DFT results

compound	symmetry	system	theory	remark	result	experiment
orthorhombic Y2HfNiCu2Al3	Amm2, #38	-	DFT (r2SCAN)	-	ΔHf -0.51 eV/atom	-
orthorhombic PbBr2	-	P = 2 GPa	DD-r2SCANH	-	computed minimum direct band gap 4.596 eV	PbBr2 (Pnma) at ambient pressure: optical gap = 3.93 eV (8 K, two-photon excitation spectroscopy)
rock-salt CaO	-	biaxial ε∥ = +1%, (110) plane	rigid-ion Morse (force field)	-	mean atomic volume 13.8 Å³/atom	unstrained CaO (Fm-3m): volume = 13.92 Å³/atom (298 K, diffraction)
orthorhombic strontium oxide SrO2	Cmcm, #63	-	DFT (PBEsol)	-	a-axis lattice constant 5.158 Å; lattice parameter b 8.150 Å; lattice parameter c 4.859 Å; density 3.889 g cm⁻³; average distance from each atom to its closest neighbor 1.817 Å	SrO2 (tetragonal, I4/mmm): density = 4.78 g/cm³ (298 K)
tetragonal intermetallic Co3Zn	P4/mmm, #123	-	SCAN+rVV10	-	mean atomic volume 11.2 Å³/atom	-
cubic ZnSe	-	-1.5% [001] uniaxial strain	DFT-LDA	without LO-TO splitting	top zone-centre optical mode 221 cm⁻¹	unstrained ZnSe (zinc blende, F-43m): highest zone-centre phonon = 205 cm⁻¹ (powder, 300 K, Raman scattering)
hexagonal hafnium zinc nitride Hf2ZnN	P6_3/mmc, #194	-	WC	doubtful: it includes the strain energy of another functional's geometry	ΔHf -1.14 eV/atom	-
orthorhombic strontium lanthanum gold sulfide SrLaAuS3	Cmcm, #63	-	hybrid DFT (HSE06)	-	ΔHf -1.76 eV/atom	-
NbIrGa	P-62m	-	DFT (r2SCAN)	-	density 12.70 g cm⁻³; average distance from each atom to its closest neighbor 2.663 Å; a-axis lattice constant 7.433 Å; lattice parameter c 2.911 Å; average Ga-site bond length (12 nearest neighbors) 2.811 Å	-
K2MgBrClI2	Immm	-	r2SCAN+D4	-	softest optical mode frequency at q = 0 (negative if unstable) 40.91 cm⁻¹; mean clamped-ion dielectric constant 3.013; directionally averaged long-wavelength refractive index 1.736	-
Ni2Cu3	R-3m	-	PBEsol+DMFT	-	highest long-lived on-site d-electron moment in the paramagnetic (PM) phase 0.214 μB; maximum instantaneous local moment of a d shell 1.000 μB; effective mass enhancement 1.845	-
tetragonal intermetallic ZrNbFe2	P4/mmm, #123	-	DFT-LDA	doubtful	net spin moment 0.26 μB/atom	-
tetragonal intermetallic Y3Ag2In	P4/mmm, #123	-	DFT (PBEsol)	-	near-Fermi-level density of states (DOS, window half-width ≈ 0.2 eV) 0.787 states/eV per atom; VRH shear modulus G 30.00 GPa; E_Hill 78.98 GPa; elastic stiffness constant C11 96.60 GPa; elastic stiffness constant C12 55.05 GPa; elastic stiffness constant C13 61.03 GPa	-
LaInGaSn	Pmmm	-	r2SCAN+SOC	-	mean atomic volume 25.6 Å³/atom	-
tetragonal ordered Zn0.5Cd0.5At2	I-4, #82	superlattice period 1 + 1	DFT (r2SCAN)	-	conduction-band effective mass 0.22 m_0	-
tetragonal intermetallic FeCu2Ga4	I4/mmm, #139	biaxial ε∥ = -3%, (100) plane	DFT (r2SCAN)	-	mean atomic volume 13.3 Å³/atom	-